Computed values

[PET-OMAD-S (machine-learned potential)] 2H-SiC (space group P63mc): volume per atom = 10.4 Å^3/atom; vs expt.: volume 10.34 Å³/atom (diffraction)